{"formula": "monoclinic MnPS3", "sg": "C2/m", "experimental value": "a = 6.077, b = 10.524, c = 6.796 Å (on the paper's own axes)", "xc": "hybrid DFT (HSE06)", "lattice constant a [Å]": 6.086, "length of lattice vector b [Å]": 10.542, "unit cell dimension c [Å]": 7.594, "β [deg]": 105.36}
{"formula": "Hg3AsS4Br", "sg": "P63mc", "experimental value": "a = 7.437, c = 9.347 Å (single crystal, 293 K, single-crystal X-ray diffraction)", "xc": "rVV10", "lattice constant a [Å]": 7.643, "unit cell dimension c [Å]": 9.263}
{"formula": "orthorhombic In4Se3", "sg": "Pnnm", "experimental value": "a = 15.287, b = 12.306, c = 4.08 Å (powder X-ray diffraction, on the paper's own axes)", "xc": "rVV10", "lattice constant a [Å]": 12.591, "length of lattice vector b [Å]": 15.584, "unit cell dimension c [Å]": 4.206}
{"formula": "B6P", "sg": "R-3m", "experimental value": "a = 5.99, c = 11.84 Å (rhombohedral)", "xc": "RPBE", "lattice constant a [Å]": 6.026, "unit cell dimension c [Å]": 11.932}
{"formula": "Heusler Pd2HfAl", "experimental value": "a = 6.373 Å (polycrystal, powder X-ray diffraction)", "xc": "r2SCAN0", "lattice constant a [Å]": 6.368}
{"formula": "Ni3Ti-type ZrPd3", "experimental value": "a = 5.612, c = 9.235 Å", "xc": "revPBE+D3", "lattice constant a [Å]": 5.581, "unit cell dimension c [Å]": 9.169}
{"formula": "RbCuZrS3", "sg": "Cmcm", "experimental value": "a = 3.76 Å (single crystal, 293 K, single-crystal X-ray diffraction, on the paper's own axes)", "xc": "hybrid DFT (HSE06)", "lattice constant a [Å]": 3.772, "length of lattice vector b [Å]": 14.820, "unit cell dimension c [Å]": 9.819}
{"formula": "akimotoite (MgSiO3)", "sg": "R-3", "experimental value": "a = 4.728, c = 13.559 Å (ilmenite type)", "xc": "AM05", "lattice constant a [Å]": 4.751, "unit cell dimension c [Å]": 13.623}
{"formula": "Ru2TiGe", "sg": "Fm-3m", "experimental value": "a = 6.034 Å (polycrystal, 300 K, powder X-ray diffraction)", "xc": "DFT (r2SCAN)", "lattice constant a [Å]": 6.050}
{"formula": "monoclinic BiMnO3", "sg": "C2/c", "experimental value": "a = 9.552, b = 5.627, c = 9.878 Å (single crystal, 300 K, single-crystal X-ray diffraction, on the paper's own axes)", "xc": "r2SCAN+D3", "lattice constant a [Å]": 9.548, "length of lattice vector b [Å]": 5.502, "unit cell dimension c [Å]": 9.645, "β [deg]": 108.07}
{"formula": "trigonal Pt2Al3", "sg": "P-3m1", "experimental value": "a = 4.207, c = 5.173 Å (Ni2Al3 type, powder XRD with LaB6 standard)", "xc": "revPBE+D3", "lattice constant a [Å]": 4.167, "unit cell dimension c [Å]": 5.164}
{"formula": "2H-ZnS", "experimental value": "a = 3.81, c = 6.24 Å (wurtzite 2H)", "xc": "BEEF-vdW", "lattice constant a [Å]": 3.863, "unit cell dimension c [Å]": 6.340}
{"formula": "rhombohedral SnP2S6", "sg": "R3", "experimental value": "a = 5.999, c = 19.424 Å (layered rhombohedral R3, hexagonal setting)", "xc": "vdW-DF-cx", "lattice constant a [Å]": 5.999, "unit cell dimension c [Å]": 19.240}
{"formula": "monoclinic HfO2", "experimental value": "a = 5.117, b = 5.175, c = 5.291 Å (on the paper's own axes)", "xc": "hybrid DFT (HSE06)", "lattice constant a [Å]": 5.127, "length of lattice vector b [Å]": 5.174, "unit cell dimension c [Å]": 5.301, "β [deg]": 99.57}
{"formula": "monoclinic Ni3Sn4", "sg": "C2/m", "experimental value": "a = 12.214, b = 4.06, c = 5.219 Å (diffraction, on the paper's own axes)", "xc": "MS2", "lattice constant a [Å]": 12.155, "length of lattice vector b [Å]": 4.070, "unit cell dimension c [Å]": 5.234, "β [deg]": 105.64}
{"formula": "B1 CaO", "experimental value": "a = 4.797 Å (face-centred cubic)", "xc": "PBE0", "lattice constant a [Å]": 4.798}
{"formula": "trigonal SrMn2As2", "sg": "P-3m1", "experimental value": "a = 4.29, c = 7.24 Å (trigonal, corrugated honeycomb Mn layers, single crystal, 5 K, single-crystal neutron diffraction)", "xc": "MS2", "lattice constant a [Å]": 4.242, "unit cell dimension c [Å]": 7.241}
{"formula": "zincblende BeS", "sg": "F-43m", "experimental value": "a = 4.863 Å (zinc blende, 298 K, X-ray diffraction)", "xc": "DFT-PBE", "lattice constant a [Å]": 4.876}
{"formula": "rocksalt YN", "sg": "Fm-3m", "experimental value": "a = 4.877 Å (NaCl type, 296 K)", "xc": "RPBE", "lattice constant a [Å]": 4.940}
{"formula": "Cs2Cd3Te4", "sg": "Ibam", "experimental value": "a = 6.667, b = 13.01, c = 15.39 Å (diffraction, on the paper's own axes)", "xc": "HSEsol", "lattice constant a [Å]": 6.724, "length of lattice vector b [Å]": 13.109, "unit cell dimension c [Å]": 15.363}
{"formula": "orthorhombic BaCoF4", "sg": "Cmc2_1", "experimental value": "a = 4.217, b = 14.657, c = 5.866 Å (296 K, diffraction, on the paper's own axes)", "xc": "PBE0", "lattice constant a [Å]": 4.181, "length of lattice vector b [Å]": 14.794, "unit cell dimension c [Å]": 5.910}
{"formula": "zincospiroffite (Zn2Te3O8)", "experimental value": "a = 12.681, b = 5.2, c = 11.786 Å (single crystal, single-crystal X-ray diffraction, on the paper's own axes)", "xc": "HSEsol", "lattice constant a [Å]": 12.579, "length of lattice vector b [Å]": 5.156, "unit cell dimension c [Å]": 11.675, "β [deg]": 99.60}
{"formula": "tetragonal scheelite BiVO4", "sg": "I41/a", "experimental value": "a = 5.147, c = 11.722 Å (tetragonal scheelite type)", "xc": "BLYP", "lattice constant a [Å]": 5.219, "unit cell dimension c [Å]": 11.952}
{"formula": "CrB-type ZrPt", "xc": "rVV10", "lattice constant a [Å]": 3.467, "length of lattice vector b [Å]": 10.506, "unit cell dimension c [Å]": 4.361}